Computed values

formula & symmetry & case & method & remark & calculated band gap [eV] & experiment \\
\hline
WP & I41md & - & WC & - & 0.0 & WP (Pnma): band gap 0 eV (a metal, no gap) \\
BaAlSiH & P3m1 & -2.4% uniaxial strain along [0001], other dimensions held & PBE0@PBE & - & 1.7 & - \\
InAl$_2$N$_3$ & P3m1, trigonal & - & DFT-HSE06 & - & 2.3 & - \\
Mg2Si & Fm-3m & +0.5% biaxial strain in the (110) plane & TPSS & doubtful: the gap is so narrow that the bands may be crossed or inverted & 0.1 & unstrained Mg2Si (antifluorite, Fm-3m): band gap 0.77 eV (0 K) \\
delafossite CuAlO$_2$ & R-3m, rhombohedral & at 2 GPa & revPBE & - & 2.0 & - \\
Au$_2$Bi & Fd-3m, cubic & - & DFT-PBE & - & 0.0 & band gap 0 eV (a metal, no gap) \\
2H-LiNbS$_2$ & - & -1.5% uniaxial strain along [0001], other dimensions held & DFT-HSE06 & - & 1.1 & - \\
WIr$_2$Ag & P4/mmm, tetragonal & - & DFT-PBEsol & - & 0.0 & - \\
macedonite (PbTiO$_3$) & - & - & GW (G₀W₀@LDA) & - & 3.2 & - \\
tetragonal BaMoO$_4$ & - & - & HSE06@PBE & - & 5.9 & optical gap 4.3 eV (scheelite, powder, solid-state synthesis at 900 C, crystallite size 154 nm, UV-Vis absorption) \\
α-GeTe & R3m & at 4 GPa & AM05 & doubtful: the gap is so narrow that the bands may be crossed or inverted & 0.1 & GeTe (R3m) at ambient pressure: optical gap 0.5 eV \\
HgGa2Se4 & I-4 & on the lattice of HgGa2S4 & HSE06@PBE & - & 2.0 & unstrained HgGa2Se4 (defect chalcopyrite, I-4): band gap 1.95 eV (298 K) \\
AlB$_3$N$_4$ & P-43m, cubic & - & DFT-PBE & - & 3.6 & - \\
delafossite CuScO$_2$ & R-3m, rhombohedral & - & optB88-vdW & - & 2.3 & optical gap 3.88 eV (3-layer polytype, powder, UV-vis absorption spectra) \\
AlH3 & R-3c & +1.5% biaxial strain in the (0001) plane & GW (G₀W₀@PBE) & - & 4.5 & unstrained AlH3 (R-3c): optical gap 3.72 eV (powder, UV-vis diffuse reflectance absorption edge) \\
MgZnSe2 & P3m1 & - & GW (G₀W₀@PBE) & - & 2.9 & - \\
LaGe$_2$ & I4/mmm, tetragonal & - & DFT-PBE & - & 0.0 & LaGe2 (phase not stated): band gap 0 eV (a metal, no gap) \\
NaNCO & R3m, rhombohedral & +2.4% biaxial strain in the (0001) plane, other dimensions held & HSEsol & - & 5.8 & - \\
half-Heusler TiNiSn & F-43m, cubic & - & WC & - & 0.5 & - \\
CsCl-type MgRh & Pm-3m, cubic & - & BLYP & - & 0.0 & - \\
MgCNi3 & Pm-3m & -2.4% biaxial strain in the (001) plane & DFT-PBEsol & - & 0.0 & unstrained MgCNi3 (Pm-3m): band gap 0 eV (a metal, no gap) \\
cristobalite-type BAsO$_4$ & I-4, tetragonal & at 5 GPa & mBJ & - & 6.8 & - \\
CaS & Fm-3m, cubic & on the lattice of SrS & DFT-PBE & - & 2.6 & unstrained CaS (Fm-3m): band gap 4.4 eV (indirect) \\
rutile MgF$_2$ & P4$_2$/mnm, tetragonal & at 9 GPa & DFT-HSE06 & - & 10.0 & MgF2 (P42/mnm) at ambient pressure: band gap 12.0 eV \\
perovskite KMgF$_3$ & Pm-3m, cubic & at 6 GPa & DFT-PBEsol & - & 7.7 & - \\
BaPb$_2$As$_2$ & P-3m1, trigonal & - & DFT-PBEsol & - & 0.0 & - \\
LiH & Fm-3m & - & DFT-PBE & - & 3.0 & - \\
CuInTe$_2$ & I-42d, tetragonal & - & DFT (LDA) & doubtful: the gap is so narrow that the bands may be crossed or inverted & 0.1 & band gap 0.97 eV (single crystal, 300 K, direct, n-type, In-annealed, optical absorption) \\
NiAs-type ScTe & P6$_3$/mmc, hexagonal & - & DFT-r2SCAN & - & 0.0 & - \\
NaZnAs & P4/nmm & on the lattice of NaFeAs & DFT-HSE06 & - & 1.6 & - \\
InSc$_2$N$_3$ & P3m1, trigonal & - & WC & - & 1.8 & - \\
BN & Fmm2 & - & DFT (LDA) & - & 3.2 & BN (phase not stated): band gap 5.9 eV (298 K) \\